## Al3Ni (space group Pm-3m)
DFT-PBE results
atomic volume: 14 Å³/atom

## indium oxide (In2O3) (space group Pbca), +1.5% (001) biaxial strain
DFT-PBE results
atomic volume: 13 Å³/atom
lab value: unstrained In2O3 (R-3c): volume 12.61 Å³/atom (diffraction)

## ScGe2NbO8 (space group I-4), under uniaxial strain of -1% in the [001] direction
MACE-MPA-0 (machine-learned potential) results
atomic volume: 10 Å³/atom

## MoWN2 (space group P4/mmm), at 2.5 GPa
DFT-PBEsol results
atomic volume: 10 Å³/atom

## InPb4Te5 (space group I4/mmm), under uniaxial strain of -3% in the [100] direction
GFN1-xTB (tight binding) results
atomic volume: 29 Å³/atom

## BaSnCSe (space group R3m), at 2 GPa
DFT-r2SCAN results
atomic volume: 29 Å³/atom

## MnFeCo2 (space group I-4m2)
MEAM (force field) results
remark: not the ground state
atomic volume: 11 Å³/atom

## DyCeFe2Si2 (space group P4mm), +0.5% (001) biaxial strain
PET-OMat-S (machine-learned potential) results
atomic volume: 18 Å³/atom

## LiMgAuSn (space group F-43m)
vdW-DF-cx results
atomic volume: 19 Å³/atom
lab value: volume 16.89 Å³/atom (diffraction)

## LuYAl2O6 (space group Pmma), 33% unlike-species pairs, Pmma ordering
DFT-PBEsol results
atomic volume: 10 Å³/atom

## Hg2TeS (space group Imma)
DFT-PBE results
atomic volume: 45 Å³/atom

## nickel monoboride (NiB) (space group Pnma)
DFT-PBEsol results
atomic volume: 8 Å³/atom
lab value: NiB (Cmcm): volume 8.02 Å³/atom (diffraction)

## Ba2TiSnSe6 (space group P4/mmm)
DFT-PBE results
atomic volume: 29 Å³/atom

## tetragonal barium peroxide (space group I4/mmm), under uniaxial strain of -1% in the [100] direction
WC results
atomic volume: 16 Å³/atom
lab value: unstrained BaO2 (I4/mmm): volume 16.52 Å³/atom (diffraction)

## NaAuRe2O8 (space group I-4)
DFT-PBEsol results
atomic volume: 14 Å³/atom

## Ge3Si3N8 (space group P-6), +1.2% (0001) biaxial strain
DFT-PBE results
atomic volume: 12 Å³/atom

## InAlAsSb (space group P3m1)
MACE-MPA-0 (machine-learned potential) results
atomic volume: 29 Å³/atom

## CsCu2Cl3 (space group Cmcm), +3% biaxial strain in the (001) plane
DFT-PBEsol results
atomic volume: 27 Å³/atom
lab value: unstrained CsCu2Cl3 (Cmcm): volume 26.35 Å³/atom (diffraction)

## WGe2SiO8 (space group Imm2), at 4 GPa
PET-OMat-S (machine-learned potential) results
atomic volume: 10 Å³/atom

## Ir5Co3Al8 (space group Amm2), +2% biaxial strain in the (100) plane
DFT (LDA) results
atomic volume: 13 Å³/atom

## AlBP2 (space group C2/m)
DFT-PBEsol results
atomic volume: 15 Å³/atom

## In5GaAl2P6Sb2 (space group Pm)
DFT-PBEsol results
atomic volume: 25 Å³/atom

## Hf4CN (space group P2/c)
DFT (LDA) results
atomic volume: 15 Å³/atom

## Mg3PAs (space group Cmme)
DFT-PBEsol results
atomic volume: 22 Å³/atom

## PbHfO2S (space group P4/mmm)
DFT-PBEsol results
atomic volume: 17 Å³/atom

## In2GaN3 (space group I4/mmm)
DFT-PBEsol results
atomic volume: 12 Å³/atom

## Cu2InScO4 (space group P-3m1)
SevenNet-l3i5 (machine-learned potential) results
atomic volume: 14 Å³/atom

## Sr2ZrSnO6 (space group P4/mmm), at 8 GPa
MACE-MPA-0 (machine-learned potential) results
atomic volume: 14 Å³/atom

## scheelite lutetium orthovanadate
PW91 results
atomic volume: 12 Å³/atom
lab value: LuVO4 (I41/amd): volume 12.80 Å³/atom (298 K, diffraction)

## LiNb2AgO6 (space group R32), under uniaxial strain of -1% in the [0001] direction
DFT-PBEsol results
atomic volume: 11 Å³/atom

## IrRhAl2 (space group P4/mmm)
revTPSS results
atomic volume: 13 Å³/atom

## NiMn (space group P-6m2)
DFT-PBEsol results
remark: doubtful
atomic volume: 10 Å³/atom
lab value: NiMn (P4/mmm): volume 11.89 Å³/atom (diffraction)